First-principles data

According to an optimally tuned hybrid with spin-orbit coupling, CuGaSSe [I212121, #24] has a calculated band gap of 1.87 eV. In the lab, CuGaSSe (I-42d) shows a band gap of 2.08 eV (experimental value quoted from Samanta).

At the DFT-r2SCAN level, AsNb3 [P42/n, #86] shows a calculated band gap of 0.00 eV. As measured, it has a band gap of 0 eV (Ti3P type, a metal, no gap).

According to DFT-HSE06, K2Zn2Se3 [C2/c] has a calculated band gap of 2.63 eV.

According to DFT-HSE06, MgScCrS4 [Imma] has a calculated band gap of 2.52 eV.

At the DFT-r2SCAN level, FeIr2 [Immm, #71] shows a calculated band gap of 0.00 eV.

At the DFT-HSE06 level, antiperovskite BiNSr3 shows a calculated band gap of 0.92 eV. When it is measured, the optical gap is 0.89 eV (at an unstated temperature, by diffuse reflectance, on a powder).

At the DFT-HSE06 level, As4Se3Te3 [Cm, #8] shows a calculated band gap of 0.72 eV. In experiments on As2Se1.5Te1.5 (alloy, amorphous), the optical gap is 0.94 eV (optical absorption edge).

According to DFT-HSE06, CaO6W2 [Imma, #74] (NSP calculation) has a calculated band gap of 0.00 eV.

According to DFT-HSE06, hexagonal GaO3Y [P63cm, #185] has a calculated band gap of 4.74 eV.

At the DD-RSH-CAM with spin-orbit coupling level, SSe2Zn3 [Cc, #9] shows a calculated band gap of 3.21 eV.

According to r2SCANh, Ga16N15P [Im-3m, #229] has a calculated band gap of 0.70 eV.

According to DFT-HSE06, Nd2ZnPtO6 [P21/c] (remark: 4f levels left out) has a calculated band gap of 3.39 eV.